DFT results

compound & symmetry & case & method & result & lab value \\
\hline
cubic strontium fluoride & Fm-3m & -1.5% biaxial strain in the (001) plane & DFT-PBEsol & static ε$_r$ 7 & unstrained SrF2 (Fm-3m): static permittivity = 6.48 \\
Ga3Al3As5Sb & P3m1 & +2% biaxial strain in the (0001) plane & DFT-PBE & computed energy band gap 0.0 eV & - \\
SiSI$_2$ & C2/m & - & rVV10 & cell length a 14.93 Å; length of lattice vector b 3.642 Å; lattice parameter c 11.02 Å; theoretical density 4.020 g/cm³; mean NN distance 2.439 Å; angle between the a and c axes of the conventional cell 120.0 degrees & - \\
rutile germanium dioxide & - & +2% uniaxial strain along [001] & DFT-PBEsol & cell length a 4.392 Å; lattice parameter c 2.941 Å; theoretical density 6.123 g/cm³; mean NN distance 1.901 Å; smallest first-neighbour distance of germanium 1.901 Å; distance from germanium to the furthest atom in its first coordination sphere 1.901 Å & unstrained GeO2 (rutile, P42/mnm): density = 6.2777 g/cm³ (298 K, X-ray density); unstrained GeO2 (tetragonal, P42/mnm): a = 4.396, c = 2.863 Å \\
Hf5Al2C3 & R-3m & at 8 GPa & DFT-PBE & volume change -4.745 % & - \\
ZrHf$_3$Si$_4$ & Pmm2 & at 6 GPa & DFT-PBE & distance from silicon to the furthest atom in its first coordination sphere 3.023 Å; volume change -5.349 % & - \\
tetrataenite (NiFe) & - & started as P4/mmm & WC & net magnetization 1.6 μ_B/atom & NiFe (alloy, Fm-3m): saturation moment per atom = 1.64 μB (magnetic induction) \\
Si$_2$GeO$_6$ & C222 & +1% biaxial strain in the (001) plane & DFT-r2SCAN & average electron effective mass 0.54 m0 & - \\
gold(III) sulfide & Fdd2 & - & DFT-PBEsol & atomic volume 20 Å³/atom & - \\
Ca$_2$BiTaO$_6$ & I4/m & - & DFT-r2SCAN & computed min. direct gap 2.806 eV & - \\
cesium hafnium chloride & Fm-3m & - & PET-OMat-S+D3(BJ) (machine-learned potential) & G$_{VRH}$ 5.29 GPa; Hill-averaged Young's modulus 14.26 GPa; C$_{11}$ 20.46 GPa; C$_{12}$ 13.05 GPa; C$_{44}$ 6.72 GPa; VRH Poisson's ratio 0.347 & - \\
CsGaSeTe & Pmm2 & - & SevenNet-l3i5 (machine-learned potential) & E$_{form}$ -0.7 eV atom⁻¹ & - \\